4H-ZnS (space group P63mc), initially P63mc
functional: DFT (PBE)
energy relative to the R3m structure: 0.30 meV/atom

Cu2WS4, two-dimensional structure, +1% equibiaxial in-plane strain
functional: r2SCAN meta-GGA
mean distance to the nearest neighbour: 2.258 Å
height between the outermost atoms: 2.555 Å
shortest distance from W to its first shell of neighbours: 2.233 Å
longest distance from W to its first shell of neighbours: 2.233 Å

NaHZnP2O7 (space group P-1)
functional: MACE-MPA-0 (machine-learned potential)
volume: 11.4 Å³/atom
measured: volume = 10.75 Å³/atom (diffraction)

V3Ni2Si3 (space group Cmcm)
functional: DFT (PBE)
lattice constant a: 3.533 Å
lattice constant b: 9.586 Å
lattice constant c: 11.96 Å

PbSi2 (space group P3m1), using the SnSi2 cell parameters
functional: revPBE
density of states within about 0.4 eV of the Fermi level: 0.267 states/eV per atom

In2AlGaO6 (space group R3), -1% biaxial strain parallel to (0001)
functional: PBE0@PBE
calculated smallest direct gap: 4.330 eV

Hf5Co4Ni (space group P4/mmm), +3% biaxial strain parallel to (001)
functional: r²SCAN+rVV10
net moment: 0.44 μB/atom

WMoRuO9 (space group P4mm), -1% biaxial strain parallel to (110)
functional: DFT (PBEsol)
remark: doubtful
density of states within about 0.4 eV of the Fermi level: 0.289 states/eV per atom

BaSe (space group Fm-3m), using the BaS cell parameters
functional: r2SCAN meta-GGA
calculated smallest direct gap: 2.357 eV
measured: unstrained BaSe (NaCl structure, Fm-3m): smallest direct gap = 3.66 eV (2 K, at X)

HfRhSiP (space group P4/nmm)
functional: DFT (PBEsol)
density: 9.289 g/cm³
mean distance to the nearest neighbour: 2.539 Å
lattice constant a: 3.697 Å
lattice constant c: 8.907 Å
mean distance from the Rh site to its 8 nearest neighbours: 2.506 Å

WSSe, two-dimensional structure, -0.8% equibiaxial in-plane strain
functional: CHGNet 0.3.0 (machine-learned potential)
remark: without LO-TO splitting
top optical phonon: 389 cm-1

Y6InGaN8 (space group C2/m)
functional: DFT-LDA
volume: 13.2 Å³/atom

Y2Fe5Ni5 (space group Amm2)
functional: MACE-MPA-0 (machine-learned potential)
bulk modulus: 121 GPa

CsCl-type TiFe
functional: PET-OMat-S (machine-learned potential)
energy of formation: -0.42 eV/atom
measured: formation enthalpy = -45 kJ/mol (at 298 K, by solution calorimetry)

wurtzite CdSe (space group P63mc), uniaxial strain ∥ [0001]: +1%
functional: DFT (PBEsol)
calculated smallest direct gap: 0.498 eV
measured: unstrained CdSe (wurtzite, P63mc): band gap = 1.75 eV (300 K)

SrCoSeO2 (space group P4/mmm)
functional: DFT (PBEsol)
remark: doubtful: it includes the strain energy of another functional's geometry
energy of formation: -1.04 eV/atom

LaLuO3 (space group P21/m), +2.4% biaxial (100) strain at constant perpendicular cell length
functional: DFT (PBEsol)
mean distance to the nearest neighbour: 2.264 Å
shortest distance from O to its first shell of neighbours: 2.208 Å
longest distance from O to its first shell of neighbours: 2.682 Å

YSc4GaN6 (space group Cm), using the YSc4InN6 cell parameters
functional: r2SCAN meta-GGA
mean distance to the nearest neighbour: 2.197 Å
mean distance from the Ga site to its 6 nearest neighbours: 2.299 Å

AlB2N3 (space group Cmc21), +3.6% shear strain between [010] and [001]
functional: HSE06+D3(BJ)
calculated band gap: 5.50 eV

ScPd4AuZn2 (space group R-3m)
functional: SevenNet-l3i5 (machine-learned potential)
lowest optical phonon at the zone centre (negative if imaginary): 30.23 cm⁻¹

Cd2HgZnSe4 (space group Cm)
functional: Stillinger-Weber (force field)
bulk modulus: 56 GPa

CuSnO3 (space group R32)
functional: HSEsol
calculated band gap: 0.00 eV

Sn3SiGe4 (space group Cm), +0.5% biaxial strain in the (001) plane
functional: DFT (PBE)
longest distance from Sn to its first shell of neighbours: 2.813 Å
strain normal to the (001) plane: -0.323 %

MgSnN2 (space group R3m), using the MgGeN2 cell parameters
functional: DFT (PBE)
mean distance to the nearest neighbour: 1.971 Å
mean distance from the Sn site to its first shell of neighbours: 1.949 Å